Calculations on RuCoPtSi6 in Imm2 (-0.5% biaxial strain in the (100) plane) with GGA-PBE yield an average volume per atom of 14.6 A^3/atom.
Experimentally, Pb (Fm-3m) has a volume of 30.33 Å³/atom (diffraction). Calculations on metallic lead in #229 with DFT-LDA yield an average volume per atom of 28.8 A^3/atom.
Calculations on ordered Hg0.5Zn0.5Se in #156 (-2.4% uniaxial strain along [1-100]) with PET-OMat-S (machine-learned potential) yield an average volume per atom of 26.9 A^3/atom.
Calculations on ScGe2InTe5 in #156 (+0.5% biaxial strain in the (0001) plane) with rVV10 yield an average volume per atom of 30.5 A^3/atom.
With PET-MAD-S 1.6+D3(BJ) (machine-learned potential), we obtain for AsPN2Cl4 in #8 an average volume per atom of 23.5 A^3/atom.
With GGA-PBE, we obtain for InGaAl2P4 in #111 an average volume per atom of 22.1 A^3/atom.
Calculations on GeSb2S4 in R3m with rVV10 yield an average volume per atom of 24.3 A^3/atom.
In the lab, WSi2 (I4/mmm) shows a volume of 13.48 Å³/atom (diffraction). Calculations on tungsten silicide in #225 with DFT-LDA yield an average volume per atom of 16.2 A^3/atom.